{"formula": "Ti3W2MoB4", "sg": "Amm2", "case": "slab: large", "xc": "r2SCAN meta-GGA", "adsorption energy of F by r2SCAN [eV]": -2.568}
{"formula": "Sc10C3Bi4", "sg": "I4/mmm", "xc": "r2SCAN meta-GGA", "shear modulus [GPa]": 53, "Young's modulus [GPa]": 132}
{"formula": "Ag2HfF6", "sg": "No. 189", "xc": "r2SCAN meta-GGA", "density [g/cm³]": 7.57, "energy above competing phases [meV/atom]": 15, "cohesive energy [eV/atom]": 4.73}
{"formula": "TiSn2O4", "sg": "No. 135", "xc": "HSE06 hybrid DFT", "calculated least direct gap [eV]": 2.00, "measured": "band gap = 1.5 eV (powder, surface photovoltage spectroscopy)"}
{"formula": "Na2SrNb2O7", "sg": "No. 139", "xc": "r2SCAN+rVV10", "energy of formation [eV per atom]": -2.89}
{"formula": "Ti4O", "sg": "P312", "xc": "r2SCAN meta-GGA", "energy of formation [eV per atom]": -1.22}
{"formula": "(110)-oriented K2ZnGeTe4 surface", "sg": "No. 121", "xc": "r2SCAN+rVV10", "ionization potential [eV]": 3.26}
{"formula": "β-HfMo2O8", "xc": "DD-r2SCANH with spin-orbit coupling", "calculated band gap [eV]": 5.19}